Simulation summary

ordered CuGa₀.₅Al₀.₅S₂ (space group I4̄, #82) by DFT (PBE) -> volume per atom 19.2 A^3/atom
fcc Pt, P = 10 GPa by AM05 -> volume per atom 14.5 A^3/atom [measured: Pt (Fm-3m) at ambient pressure: volume 15.09 Å³/atom (diffraction)]
ordered In₀.₅Ga₀.₅Te (space group I222, #23), P = 4 GPa by DFT-LDA -> volume per atom 25.1 A^3/atom
alpha-quartz GeO₂ (space group P3₂21, #154), (0001)-plane biaxial strain: -1.2% by rigid-ion Morse (force field) -> volume per atom 16.2 A^3/atom [measured: unstrained GeO2 (P3121): volume 13.54 Å³/atom (298 K, diffraction)]
CaMnSnO4 (space group Imma) by DFT-LDA -> volume per atom 13.2 A^3/atom
karrooite (MgTi₂O₅), P = 6 GPa by DFT (PBEsol) -> volume per atom 10.9 A^3/atom [measured: MgTi2O5 (Cmcm) at ambient pressure: volume 11.37 Å³/atom (diffraction)]
TaV4WC6 (space group P-6), -1.6% biaxial strain in the (0001) plane by DFT (PBEsol) -> volume per atom 9.5 A^3/atom
Pb₄C₃Ge (space group P4̄m2, #115), (001)-plane biaxial strain: -1.5% by revPBE+D3(BJ) -> volume per atom 21.7 A^3/atom
Pd5CuSn6 (space group P-3m1) by SevenNet-l3i5 (machine-learned potential) -> volume per atom 20.5 A^3/atom
tin titanium sulfide (SnTiS₄) (space group P3̄m1, #164) by PET-OMAD-S+D3(BJ) (machine-learned potential) -> volume per atom 19.1 A^3/atom
ZrSnSSe₃ (space group P3m1, #156), (0001)-plane biaxial strain: +1% by DFT-LDA -> volume per atom 24.1 A^3/atom
SnSiO4 (space group P21), at 1.5 GPa by DFT (PBE) -> volume per atom 14.6 A^3/atom